At the HSE06@PBE level, corundum-type gallium sesquioxide (+3% isotropic strain within the (0001) plane) shows a calculated bandgap energy of 3.76 eV. In experiments on unstrained Ga2O3 (α, corundum, R-3c), the band gap is 5.1 eV.

At the HSE06@PBE level, orthorhombic rubidium platinum sulfide (Rb<sub>2</sub>PtS<sub>2</sub>) (space group Immm) ((001) plane strained biaxially by +3%, remaining dimensions unchanged) shows a calculated bandgap energy of 2.16 eV.

According to WC, trigonal scandium indium nitride (ScInN<sub>2</sub>) (space group P3m1) ((0001) plane strained biaxially by +1.5%, remaining dimensions unchanged) has a calculated bandgap energy of 1.30 eV.

According to GFN1-xTB (tight binding), tetragonal SnSi<sub>4</sub>Ge<sub>5</sub> (space group I-4m2) (uniaxial strain ε = +1% along [001]) has a calculated bandgap energy of 0.31 eV.

According to PBEsol, cubic potassium bismuth tin oxide (KBiSn<sub>2</sub>O<sub>6</sub>) (space group Fm-3m) has a calculated bandgap energy of 1.20 eV.

According to PBE, orthorhombic zirconium titanium nitride (ZrTi<sub>3</sub>N<sub>4</sub>) (space group Cmmm) (uniaxial strain ε = +3% along [100]) has a calculated bandgap energy of 0.00 eV.

At the HSE06 level, a two-dimensional crystal of GeSe<sub>2</sub> (germanium(IV) selenide) shows a calculated bandgap energy of 0.60 eV.

At the HSE06 level, wurtzite magnesium telluride shows a calculated bandgap energy of 3.13 eV. Experiment gives it a band gap of 3.49 eV (β, wurtzite, direct).

At the LDA level, trigonal GeBi<sub>3</sub>SbS<sub>7</sub> (space group P3m1) (-3% isotropic strain within the (0001) plane) shows a calculated bandgap energy of 0.28 eV.

At the HSE06 level, trigonal Cd<sub>2</sub>ZnS<sub>2</sub>Se (space group P3m1) shows a calculated bandgap energy of 2.07 eV.

According to HSE06@PBE, orthorhombic cadmium zinc selenide (CdZn<sub>3</sub>Se<sub>4</sub>) (space group Amm2) has a calculated bandgap energy of 2.03 eV. Measurements on CdZn3Se4 (alloy, F-43m) find a band gap of 2.46 eV (film, 15 K, photoluminescence).

According to r2SCAN, trigonal mercury gallium aluminum oxide (Hg<sub>2</sub>GaAlO<sub>4</sub>) (space group P-3m1) has a calculated bandgap energy of 0.00 eV.

According to HSE06@PBE, tetragonal hafnium zirconium sulfide (HfZr<sub>3</sub>S<sub>8</sub>) (space group P-42m) has a calculated bandgap energy of 2.08 eV.

According to revPBE+D3(BJ), tetragonal SiS2 (space group I-42d) (+1.6% biaxial strain in the (001) plane) (remark: doubtful: it relaxed to a cell whose proportions differ from the given one's by over 8%) has a calculated bandgap energy of 2.73 eV.

According to HSE06@PBE, triclinic MoWTeSe<sub>3</sub> (space group P1) (uniaxial strain ε = +2% along [001]) has a calculated bandgap energy of 1.20 eV.

According to HSE03, rhombohedral indium gallium aluminum antimonide (In<sub>2</sub>Ga<sub>2</sub>AlSb<sub>5</sub>) (space group R3m) (+0.75% isotropic strain within the (0001) plane) has a calculated bandgap energy of 0.00 eV.

At the PBE0@PBE level, SnPS3 (space group P21/c) (+0.75% biaxial strain in the (001) plane) shows a calculated bandgap energy of 3.19 eV.

At the GLLB-SC level, orthorhombic tantalum niobium oxide (TaNbO<sub>5</sub>) (space group Pmm2) shows a calculated bandgap energy of 4.23 eV.

At the PBEsol level, orthorhombic InOF (indium oxide fluoride) (space group Fddd) (shear strain of +2.25% between the [100] and [010] directions) shows a calculated bandgap energy of 1.44 eV.

At the HSE06@PBE level, monoclinic Al<sub>4</sub>Ga<sub>4</sub>P<sub>7</sub>Sb (space group Pm) shows a calculated bandgap energy of 1.16 eV.

At the LAK level, a two-dimensional crystal of AsSbSTe<sub>2</sub> shows a calculated bandgap energy of 0.99 eV.

At the HSE06 level, copper iron titanium selenide (Cu₂FeTiSe₄) (space group I4̄2m) shows a calculated bandgap energy of 1.57 eV.

According to HSE06@PBE, orthorhombic Ba-Sr-Ca-Sn compound BaSrCa<sub>2</sub>Sn<sub>2</sub> (space group Pmn2<sub>1</sub>) (remark: doubtful: the step to a band edge, which was taken from another method's bands, may not hold here) has a calculated bandgap energy of 0.52 eV.

According to PBE, orthorhombic Ru-Ni-Al compound Ru<sub>2</sub>NiAl<sub>3</sub> (space group Cmmm) ((001) plane strained biaxially by +1.5%, remaining dimensions unchanged) has a calculated bandgap energy of 0.00 eV.

According to PBEsol, cubic Pd-Ag-Ru compound Pd<sub>2</sub>AgRu (space group Fm-3m) has a calculated bandgap energy of 0.00 eV.

At the r2SCAN+D3(BJ) level, monoclinic copper gallium tungsten oxide (CuGaW<sub>2</sub>O<sub>8</sub>) (space group P2) (uniaxial strain ε = -3.6% along [001]) shows a calculated bandgap energy of 0.73 eV.

According to optB88-vdW, tetragonal copper indium aluminum telluride (Cu<sub>2</sub>InAlTe<sub>4</sub>) (space group I-4) (uniaxial strain ε = +2.4% along [110]) has a calculated bandgap energy of 0.35 eV.

At the LDA level, NiZn (space group R-3m) (on the lattice of CuZn) shows a calculated bandgap energy of 0.00 eV.

At the PBE level, cubic caesium manganese fluoride (space group Pm-3m) (remark: not the ground state) shows a calculated bandgap energy of 2.18 eV.

At the PBE level, orthorhombic zirconium molybdenum nitride (Zr<sub>3</sub>MoN<sub>2</sub>) (space group Imm2) shows a calculated bandgap energy of 0.00 eV.

According to LDA, rhombohedral AlB<sub>5</sub>N<sub>6</sub> (space group R32) (+2% isotropic strain within the (0001) plane) has a calculated bandgap energy of 3.54 eV.

At the PBEsol+SOC level, rock-salt lanthanum monosulphide (space group Fm-3m) (pressurized to 1 GPa) shows a calculated bandgap energy of 0.00 eV. As measured, LaS (Fm-3m) at ambient pressure has a band gap of 0 eV (a metal, no gap).